DFT results

DFT-PBEsol run on In3ScO6 (space group R-3), on the lattice of Y3ScO6 finished: lowest ω_opt(Γ) (< 0 if imaginary) = 87.32 1/cm, average electronic part of the relative permittivity = 5.160, orientationally averaged refractive index in the long-wavelength limit = 2.272, double refraction (n_e − n_o) = -0.059
SevenNet-0 (machine-learned potential) run on RbBrF2 (space group P63/mmc) (remark: without LO-TO splitting) finished: highest phonon wavenumber at q = 0 (without LO–TO splitting) = 424 1/cm
DFT-PBEsol run on Rb2AuAgTe2 (space group C2/m) finished: lowest ω_opt(Γ) (< 0 if imaginary) = 11.53 1/cm, average electronic part of the relative permittivity = 5.329, orientationally averaged refractive index in the long-wavelength limit = 2.308
PET-MAD-S 1.6 (machine-learned potential) run on Ti₂HfC₂ (space group R3̄m) finished: volume per atom = 13.1 Å³ per atom
DFT-PBEsol run on ordered In₀.₆Al₀.₄Sb (space group Cm) finished: largest normal-mode wavenumber at the simulation cell's Brillouin-zone center = 304.4 1/cm
DFT (r2SCAN) run on ZnAg₂SiS₃Se (space group Cm) (remark: doubtful) finished: hole conductivity effective mass (directional harmonic mean) = 0.906 m0
DFT-PBEsol run on SnNa₂BeS₄ (space group I4̄) finished: hole conductivity effective mass (directional harmonic mean) = 0.628 m0, Voigt–Reuss–Hill shear modulus = 12.32 GPa, Young's modulus E in the Hill approximation = 33.15 GPa, elastic modulus C11 = 78.40 GPa, elastic modulus C12 = 28.49 GPa
DFT (r2SCAN) run on ordered Si₀.₅Ge₀.₅ (space group Amm2), on the lattice of SiSn finished: lowest ω_opt(Γ) (< 0 if imaginary) = 85.75 1/cm
rVV10 run on TiWMo₂Si₄ (space group Pmm2) finished: calculated E_g = 0.00 eV
rev-vdW-DF2 run on TiAgCo4 (space group F-43m) (remark: doubtful: it includes the strain energy of another functional's geometry) finished: E_f = -0.06 eV per atom
hybrid DFT (HSE06) run on NiYP₂ (space group I4̄m2) finished: K_0 = 128 GPa
DFT (r2SCAN) run on Ag₅Ba₂SbSe₅S (space group Cm) finished: hole conductivity effective mass (directional harmonic mean) = 0.880 m0
r2SCAN+rVV10 run on Mo₃NbTaTi (space group Cmm2) finished: volume per atom = 16.3 Å³ per atom
DFT (r2SCAN) run on LiScS₂ (space group R3m) finished: volume per atom = 19.8 Å³ per atom
DFT-PBEsol run on ordered W₀.₅Mo₁.₅Ta (space group Cmm2) finished: room-temperature resistivity = 6.9 micro-ohm cm
DFT-PBEsol run on VRhBa₂O₆ (space group Fm3̄m) (remark: doubtful: the gap is so narrow that the bands may be inverted) finished: hole conductivity effective mass (directional harmonic mean) = 2.090 m0
r2SCAN+SOC run on VNbC (space group I4̄2d) finished: E_f = -0.49 eV per atom
PET-OMat-S (machine-learned potential) run on Ga₂Au₃CuCa₄ (space group Cm) finished: volume per atom = 23.1 Å³ per atom
AM05 run on PdIn2 (space group P4/mmm) finished: lowest ω_opt(Γ) (< 0 if imaginary) = 69.07 1/cm
LDA+SOC run on Sn₂Ir₂Mg (space group P3̄m1) (remark: doubtful: it includes the strain energy of another functional's geometry) finished: E_f = -0.32 eV per atom
DFT (r2SCAN) run on TaLaCa₂O₆ (space group R3̄), on the lattice of Sr2LaTaO6 finished: lowest ω_opt(Γ) (< 0 if imaginary) = 116.8 1/cm, average electronic part of the relative permittivity = 4.029, orientationally averaged refractive index in the long-wavelength limit = 2.007, double refraction (n_e − n_o) = -0.008
DFT-PBEsol run on Ga₆Ir₂CeLa (space group Amm2), -1% biaxial strain in the (001) plane (remark: without LO-TO splitting) finished: highest phonon wavenumber at q = 0 (without LO–TO splitting) = 257 1/cm
AM05 run on ZrHfCa₂Sb₄ (space group P2/m) (remark: doubtful: it includes the strain energy of another functional's geometry) finished: E_f = -0.76 eV per atom
B1WC run on zincblende boron monophosphide (space group F4̄3m), -1% uniaxial strain along [110] finished: calculated E_g = 1.96 eV; vs measured: unstrained BP (F-43m): band gap 2.1 eV